Calculated properties

HSE06 run on Ca3AsBrCl2 [P4/mmm] finished: mass per unit volume = 2.901 g/cc, mean nearest-neighbour distance = 2.881 Å, a = 5.872 Å, unit cell dimension c = 5.744 Å, avg. NN distance at the As site (6 neighbors) = 2.915 Å
MS-PBEl run on SnAl2GaRhSc3Ge [Ima2] finished: electronic density of states near the Fermi level (within about 0.4 eV) = 0.346 states/eV per atom
PBEsol run on PtCo3Mn4 [P4/mmm] finished: bulk modulus K = 211 GPa
r²SCAN run on Ga2Co4WMg [P4/mmm] finished: reflectance (589 nm) = 50.44 %, 193 nm refractive index = 1.974, imaginary refractive index (193 nm) = 2.060
SevenNet-l3i5 (machine-learned potential) run on BiPt8Sc2 [P4/mmm] finished: C44 = 23.35 GPa, ν_VRH = 0.373, longitudinal wave velocity of the polycrystalline aggregate = 3.467 km s⁻¹, polycrystalline shear wave velocity = 1.560 km s⁻¹, θ_D from elastic constants = 200.5 K
r²SCAN run on Mo2W3Ta3 [Immm], -1.2% uniaxial strain along [001] finished: cell volume per atom = 16 A^3/atom
PBEsol run on yttrium arsenate (YAsO4) [I4_1/amd] finished: mass per unit volume = 5.759 g/cc, mean nearest-neighbour distance = 2.149 Å, a = 5.167 Å, unit cell dimension c = 9.842 Å, avg. NN distance at the As site (8 neighbors) = 2.120 Å [experiment: density 4.866 g/cm³ (chernovite, single crystal, calculated from X-ray cell), a = 6.89, c = 6.269 Å (diffraction)]
rev-vdW-DF2 run on TiMoSSe3 [Pm] finished: calculated E_g = 0.0 eV
r²SCAN run on GaB2As3 [P6_3mc], +0.5% biaxial strain in the (0001) plane finished: cell volume per atom = 17 A^3/atom
PBEsol run on AgPdV2S4 [P312] finished: electronic density of states near the Fermi level (within about 0.4 eV) = 0.467 states/eV per atom
r²SCAN run on ordered In0.3Ga0.1Al0.6As0.6Sb0.4 [C2] finished: conduction-band effective mass = 0.09 m0
PET-OMat-S (machine-learned potential) run on InCo6Sb [P4/mmm] finished: bulk modulus K = 146 GPa
PBEsol run on W3V [Immm], -2.4% biaxial strain in the (010) plane finished: electronic density of states near the Fermi level (within about 0.2 eV) = 0.410 states/eV per atom, mean Fermi velocity ⟨v_F⟩ = 7.259 10⁵ m/s, strain energy E_s = 27.94 meV per atom, average in-plane stress (σ_xx + σ_yy)/2 (tensile > 0) = -12.88 GPa
r2SCAN+D3(BJ) run on C18H8N4O2 [C2/m] finished: reciprocal of the direction-averaged inverse hole effective mass = 1.926 m0
r²SCAN run on Ca3MgMo4O16 [C2] finished: calculated E_g = 3.1 eV
HSE06 run on Ga7As6Sb [R3m] finished: calculated minimum direct band gap = 0.445 eV